Calculations on CsFeSe2 (space group C2/m) with DFT-HSE06 yield a calculated band-gap energy of 2.0 eV.

Calculations on Br6RaTh (space group Cmme) with DFT-HSE06 yield a calculated band-gap energy of 4.3 eV.

Calculations on Cs3KO (space group P6_3/mmc) with DFT-HSE06 yield a calculated band-gap energy of 0.0 eV.

With DFT-HSE06, we obtain for demicheleite-(Br) (BiBrS) a calculated band-gap energy of 2.7 eV. Experimentally, it has an optical gap of 1.96 eV (optical absorption).

Calculations on NiSiTc (space group Pnma) with DFT-r2SCAN yield a calculated band-gap energy of 0.0 eV.

Calculations on Cl6CuFeRb2 (space group I4/mmm) with DFT-HSE06 yield a calculated band-gap energy of 1.7 eV.

With DFT-HSE06, we obtain for HfLuNbO6 (space group Cc) a calculated band-gap energy of 5.2 eV.

Calculations on BaBiCuS3 (space group Cmcm) with DFT-r2SCAN yield a calculated band-gap energy of 1.8 eV.

With DFT-HSE06, we obtain for GaO6Sm3 (space group Cmc2_1) (remark: 4f levels left out) a calculated band-gap energy of 5.3 eV.

With DFT-HSE06, we obtain for NaInSn2 (space group P212121) a calculated band-gap energy of 0.5 eV.

With DFT-HSE06, we obtain for Li2BeSiO4 (space group Pmn21) a calculated band-gap energy of 7.6 eV.

Calculations on Sb2SeS2 (space group P21) with an optimally tuned hybrid with spin-orbit coupling yield a calculated band-gap energy of 2.0 eV. Measurements on Sb2SeS2 (alloy, Pnma) find a band gap of 1.42 eV (film, optical transmission).

Calculations on MgO6Pb2W (space group C2/m) with DFT-r2SCAN yield a calculated band-gap energy of 2.5 eV.

Calculations on O12Ra4Si3Ti (space group P1) with DFT-HSE06 yield a calculated band-gap energy of 5.5 eV.

Calculations on LuIr3B2 (space group P6/mmm) with DFT-r2SCAN yield a calculated band-gap energy of 0.0 eV.

With DD-RSH-CAM with spin-orbit coupling, we obtain for O2Sn (space group Imm2) a calculated band-gap energy of 3.4 eV. Experiment gives O2Sn (rutile, P42/mnm) a band gap of 3.7 eV.

With DFT-HSE06, we obtain for CaF4Hf2O3 (space group R-3m) a calculated band-gap energy of 5.5 eV.

With r2SCAN+U+rVV10, we obtain for CsI3V (space group P6_3/mmc) a calculated band-gap energy of 2.8 eV.

Calculations on FK (space group F-43m) with DFT-HSE06 yield a calculated band-gap energy of 7.0 eV. Measurements on FK (rocksalt, Fm-3m) find a band gap of 10.7 eV.

Calculations on β-Be3N2 with DFT-HSE06 yield a calculated band-gap energy of 4.7 eV. Experimentally, Be3N2 (Ia-3) has a band gap of 3.8 eV (film, ellipsometry).

With DFT-HSE06, we obtain for Be2Cs2O3 (space group I2_13) a calculated band-gap energy of 4.5 eV.

Calculations on Au3Sb4Y3 (space group I-43d) with DFT-r2SCAN yield a calculated band-gap energy of 0.8 eV.

With DFT-PBE, we obtain for Fe9Ga3Ti4 (space group Pm-3m) a calculated band-gap energy of 0.0 eV.

With HSEsol, we obtain for Cl4S2Te2Zr3 (space group P2/m) a calculated band-gap energy of 1.1 eV.